At the PBEsol level, CsTaO3 (Pm-3m) shows a volume of 14 Å³/atom. According to MACE-MPA-0 (machine-learned potential), tetragonal ordered In2Sb0.5P0.5Bi (I-4) (+1% equibiaxial strain in (001)) (remark: without LO-TO splitting) has a highest zone-center phonon of 266 cm-1. According to rVV10, monoclinic PdTa2S4Se2 (C2/m) has a volume of 21 Å³/atom. At the r2SCAN level, triclinic BeZnPb2P2As2 (P1) shows a volume of 24 Å³/atom. At the EV93 level, NaMoTl2F6 (Fm-3m) (+2% biaxial strain in the (111) plane, other dimensions held) shows a magnetic moment of 0.3 μB/atom. At the PET-OMAD-S+D3(BJ) (machine-learned potential) level, chalcopyrite silver selenogallate (+1.6% strain applied along the [110] axis) shows a lowest optical phonon at the zone centre (negative if imaginary) of 13.32 cm⁻¹. According to SevenNet-0 (machine-learned potential), CuSc2O (R3m) (+1.5% biaxial strain in the (0001) plane) has a volume of 14 Å³/atom. According to SevenNet-l3i5 (machine-learned potential), tetragonal ZrGa2Al (I-4m2) has a bulk modulus of 110 GPa. According to HISS, trigonal InAl5As3P3 (P3m1) has a calculated smallest direct gap of 2.479 eV and a hole mass (harmonic mean over directions) of 0.313 m_e. At the vdW-DF-C09 level, hexagonal barium monoselenide (P6_3/mmc) shows a calculated smallest direct gap of 2.267 eV. Measurements on BaSe (NaCl type, Fm-3m) find a smallest direct gap of 3.66 eV (single crystal, 2 K, direct gap at X point). According to HSE06, orthorhombic SrPtO3 (Imma) (-1% equibiaxial strain in (100)) has a longest distance from Pt to its first shell of neighbours of 2.020 Å and a strain normal to the (100) plane of 0.863 %. At the PBEsol level, orthorhombic Ru3Al5 (Pmm2) shows a density of states within about 0.2 eV of the Fermi level of 0.844 states/eV per atom, a shear modulus (Hill average) of 70.53 GPa, a Young's modulus (Hill average) of 185.2 GPa, a Poisson's ratio (Hill average) of 0.313, a longitudinal speed of sound in a polycrystal of 6.339 km/s and a transverse speed of sound in a polycrystal of 3.308 km/s. At the HSE06 level, monoclinic SrPb2O2Br2 (C2/m) shows a calculated smallest direct gap of 3.415 eV. According to r2SCAN, rhombohedral Mn2Nb5 (R-3m) has a volume of 16 Å³/atom. At the mBEEF level, A15 vanadium-gallium (Pm-3n) shows a volume of 13 Å³/atom. At the PET-MAD-S 1.6 (machine-learned potential) level, rhombohedral cadmium(II) selenide (R3m) shows a volume of 29 Å³/atom. Measurements on CdSe (P63mc) find a volume of 28.05 Å³/atom (diffraction). At the r2SCAN level, tetragonal LiCu2VSe4 (P-42m) shows a lowest optical phonon at the zone centre (negative if imaginary) of 73.11 cm⁻¹. According to MACE-MPA-0 (machine-learned potential), monoclinic Sc4N2O3 (C2/m) has a shear modulus (Hill average) of 79.46 GPa, a Young's modulus (Hill average) of 201.7 GPa, a Poisson's ratio (Hill average) of 0.269, a longitudinal speed of sound in a polycrystal of 8.153 km/s, a transverse speed of sound in a polycrystal of 4.582 km/s and an elastic Debye temperature of 654.5 K. According to PET-OMat-S (machine-learned potential), cubic NiPt3Al8 (Pm-3m) has a formation energy of -0.8 eV/atom. According to HSE06, cubic ordered PtAl0.25Ga0.75Ge (P-43m) (-2% strain applied along the [001] axis) has a density of states within about 0.4 eV of the Fermi level of 0.251 states/eV per atom, an energy relative to the unstrained cell of 1.174 meV/atom and a uniaxial stress, positive in tension of -1.130 GPa. According to r2SCAN, cubic LiTaIrAl (F-43m) (+4.5% equibiaxial strain in (001)) has a volume of 15 Å³/atom. At the r2SCAN+D3(BJ) level, rhombohedral ordered In0.2Al0.8P (R3m) (at 4.5 GPa) shows a calculated band gap of 1.2 eV. According to optB88-vdW, Nb2VCu2 (Fmmm) has a density of states within about 0.4 eV of the Fermi level of 0.683 states/eV per atom. At the LDA level, tetragonal ordered Ag2Te0.5Se0.5 (P4mm) (remark: without LO-TO splitting) shows a highest zone-center phonon of 233 cm-1. According to HSE06, trigonal ordered MoS1.5Te0.5 (P3m1) has a calculated band gap of 0.0 eV. According to r2SCAN, orthorhombic Sr2Y2AgAuSe6 (Amm2) has a formation energy of -1.7 eV/atom. According to HSEsol, triclinic Zn4SeS3F4 (P1) has a calculated band gap of 3.0 eV. At the PET-OMat-S (machine-learned potential) level, tetragonal BaZnIn3 (I4mm) shows a lowest optical phonon at the zone centre (negative if imaginary) of 44.64 cm⁻¹. According to r2SCAN+rVV10, trigonal PtNiCuAl3 (P3m1) has a volume of 13 Å³/atom. At the r2SCAN level, monoclinic YBiO4 (P2/c) shows a lattice constant a of 5.253 Å, a lattice constant b of 5.510 Å, a lattice constant c of 5.468 Å, a density of 7.617 g/cm³, a mean distance to the nearest neighbour of 2.091 Å and a β of the conventional cell of 94.50 °. At the r2SCAN level, triclinic Ti4Ta4CrMo (P-1) (-1.2% equibiaxial strain in (001)) shows a volume of 16 Å³/atom. At the PET-MAD-S 1.6 (machine-learned potential) level, tetragonal Ti5Ru (P4/mmm) shows a shear modulus (Hill average) of 51.72 GPa, a Young's modulus (Hill average) of 133.3 GPa, an elastic constant C11 of 211.0 GPa, an elastic constant C12 of 41.34 GPa, an elastic constant C13 of 79.22 GPa and an elastic constant C33 of 131.8 GPa.